Calculated properties

Formula & Space group & Method & Bulk modulus B [GPa] & experimental value \\
\hline
Cu3GeS4 & P-43m & r2SCAN+rVV10 & 25 & - \\
WIr2 & Cmcm & DFT-r2SCAN & 370 & - \\
Ni2W(CN)8 & I4/mcm & DFT-r2SCAN & 37 & - \\
N4ScTi4 & I4/m & DFT-r2SCAN & 226 & - \\
zirconium monogermanide & Cmcm & DFT-r2SCAN & 131 & - \\
Ca4CoHf5O28SbTi5 & P1 & r2SCAN+rVV10 & 183 & - \\
Pd5SZn & P4/mmm & DFT-r2SCAN & 163 & - \\
Ba2O6TaZn & Fm-3m & r2SCAN+rVV10 & 133 & - \\
FeMg3O4 & Pm-3m & r2SCAN+U & 170 & FeMg3O4 (alloy, Fm-3m): bulk modulus 162 GPa (X-ray diffraction in a diamond anvil cell at 300 K) \\
Al4O8Si & C2/m & DFT-r2SCAN & 204 & Al4O8Si (mullite, Pbam): bulk modulus 167.5 GPa (single crystal, 298 K, derived from single-crystal elastic constants, resonant ultrasound spectroscopy) \\
AgBBe2Te4 & I-42m & DFT-r2SCAN & 62 & - \\
BaCu14O8 & C2/c & r2SCAN+U & 66 & - \\
H2N5NbZr5 & R3m & DFT-r2SCAN & 240 & - \\
CuMg3Pd5 & I4mm & DFT-r2SCAN & 123 & - \\
La2O10SSe2 & C2/c & DFT-r2SCAN & 57 & - \\
TaTe6TlW2 & P-62m & r2SCAN+rVV10 & 35 & - \\